First-principles data

When K6MnCl8 (space group Fm-3m) is calculated with PET-OMat-S (machine-learned potential), the volume is 32.9 Å³ per atom. We ran DFT-PBE on HfNb2MoN4 (space group Cm) (-0.75% uniaxial strain along [001]) and found that its longest distance from Mo to its first shell of neighbours is 2.185 Å and its mean transverse strain is 0.197 %. When MgZnHgTe3 (space group Imm2) (-1% biaxial strain in the (001) plane) is calculated with DFT-r2SCAN, the mean electron mass is 0.10 electron masses. We ran DFT-PBEsol on ordered Sn0.5Ge0.5O2 (space group Cmmm) and found that its theoretical smallest direct gap is 0.968 eV. When ordered Mg0.25Zn0.75S (space group Pm) (-2.4% uniaxial strain along [010]) is calculated with DFT-PBEsol, the energy relative to the unstrained cell is 3.193 meV/atom and the uniaxial stress, positive in tension is -2.052 GPa. We ran DFT-PBEsol on Sr2ZrSnO6 (space group Amm2) and found that its density is 5.806 g/cm³, its mean distance to the nearest neighbour is 2.205 Å, its lattice constant a is 4.117 Å, its lattice constant b is 8.176 Å, its lattice constant c is 8.176 Å and its mean distance from the Sr site to its 4 nearest neighbours is 2.881 Å. We ran DFT-PBEsol on VW3 (space group Cmmm) (+1% biaxial strain in the (001) plane, other dimensions held) and found that its density of states within about 0.2 eV of the Fermi level is 0.485 states/eV per atom, its energy relative to the unstrained cell is 5.963 meV/atom and its mean in-plane stress, positive in tension is 6.335 GPa. In the lab, MoSe1.5Te0.5 (alloy, P63/mmc) shows an optical gap of 1.42 eV (1 layer, photoluminescence peak). We ran PBE+D3(BJ) on ordered MoSe1.5Te0.5 (space group Pmn21) and found that its theoretical smallest direct gap is 0.835 eV. We ran DFT-PBEsol on ordered Sn0.1Si0.9 (space group I-4m2) (+1% uniaxial strain along [001]) and found that its theoretical band gap is 0.21 eV. We ran DFT (LDA) on LiTi3S6 (space group P-3m1) (+3% biaxial strain in the (0001) plane) and found that its theoretical band gap is 0.00 eV. When a sheet of Sc2Ge2Se5 (+2% biaxial strain in its plane) is calculated with r²SCAN+rVV10, the electron affinity is 5.04 eV. We ran DFT-PBEsol on ordered W0.5Mo0.5N (space group P3m1) (+2.25% uniaxial strain along [0001]) and found that its mean transverse strain is -0.874 %. We ran DFT-PBEsol on PtNi2Fe3 (space group P3m1) (on the lattice of CoNi2Fe3) (remark: doubtful: the cells may differ in a second way, such as a distortion that only some of them made, so their differences needn't come from the stated change) and found that its mean distance to the nearest neighbour is 2.344 Å and its mean distance from the Pt site to its 14 nearest neighbours is 2.580 Å. We ran PBE0 on MgZn3S2Te2 (space group P3m1) and found that its theoretical band gap is 2.11 eV. When Cd2Bi2O7 (space group C2/m) is calculated with DFT-PBEsol (remark: doubtful: it relaxed to a cell whose proportions differ from the given one's by over 8%), the density of states within about 0.4 eV of the Fermi level is 0.116 states/eV per atom. When tetragonal BaTiO3 (space group P4mm) (-4.5% uniaxial strain along [001]) is calculated with DFT-PBE, the energy relative to the unstrained cell is 6.399 meV/atom and the uniaxial stress, positive in tension is -3.605 GPa. We ran DFT-PBEsol on ordered Ge0.1Si0.9 (space group Cm) and found that its volume is 20.3 Å³ per atom. When BaSe (Fm-3m) at ambient pressure is measured, the band gap is 3.6 eV. We ran PBEsol+D3 on B1 barium monoselenide (at 0.5 GPa) and found that its theoretical band gap is 1.95 eV. When Na2CuClBr2 (space group P3m1) is calculated with GW (G0W0@PBE), the theoretical smallest direct gap is 3.044 eV. When Si3Ge2Sn (space group Imm2) is calculated with DFT (LDA) (remark: doubtful: it includes the strain energy of another functional's geometry), the energy of formation is 0.07 eV per atom. Experimentally, unstrained Fe2Se3O9 (P63/m) has a volume of 14.04 Å³/atom (293 K, diffraction). We ran CHGNet 0.3.0 (machine-learned potential) on Fe2Se3O9 (space group P63/m) (-1.5% uniaxial strain along [0001]) (remark: not the ground state) and found that its volume is 15.4 Å³ per atom. We ran DFT-PBEsol on LaYPt4Ga4 (space group P4mm) (-2% biaxial strain in the (001) plane) and found that its lattice constant a is 4.073 Å, its lattice constant c is 10.97 Å, its density is 11.74 g/cm³, its mean distance to the nearest neighbour is 2.622 Å, its shortest distance from Ga to its first shell of neighbours is 2.435 Å and its longest distance from Ga to its first shell of neighbours is 2.570 Å. We ran Stillinger-Weber (force field) on Cd6S2Se3Te (space group P3m1) (remark: without LO-TO splitting) and found that its top optical phonon is 361 cm⁻¹. When zinc-blende nickel monoxide (space group F-43m) is calculated with AM05, the net moment is 0.88 μB per atom. We ran DFT-r2SCAN on a sheet of TiSnS4 and found that its theoretical band gap is 0.24 eV. When caesium peroxide (space group Immm) is calculated with HSE06@PBE, the theoretical smallest direct gap is 3.468 eV. When HfZr2N3 (space group Cm) (-1.2% uniaxial strain along [001]) is calculated with DFT-PBEsol, the volume is 11.6 Å³ per atom. When ordered Cd0.5Hg0.25Zn0.25S (space group P3m1) (P3m1 order with 30% unlike pairs) is calculated with DFT-PBEsol, the density is 5.467 g/cm³, the mean distance to the nearest neighbour is 2.449 Å, the lattice constant a is 4.041 Å and the lattice constant c is 26.59 Å. We ran LAK on ordered Mg0.25Cd0.125Zn0.625S (space group R3m) (remark: doubtful: it includes the strain energy of another functional's geometry) and found that its energy of formation is -1.22 eV per atom. We ran DFT-PBE on V9Cr3B8 (space group P2/m) and found that its lattice constant a is 5.663 Å, its lattice constant b is 3.005 Å, its lattice constant c is 11.33 Å and its β of the conventional cell is 90.00 °. We ran LAK on MgZn3Bi2S (space group P4/mmm) and found that its density of states within about 0.2 eV of the Fermi level is 0.324 states/eV per atom. When SrCdPCl (space group Pmm2) is calculated with PET-OMat-S (machine-learned potential), the energy of formation is -1.04 eV per atom.